DFT results

SrCuO2 in Cmcm, at 7.5 GPa
functional: r2SCAN
remark: without LO-TO splitting
top optical phonon: 605 cm-1
observed: SrCuO2 (Cmcm) at ambient pressure: highest zone-centre phonon = 580 cm⁻¹ (single crystal, polarized far-infrared reflectivity fit)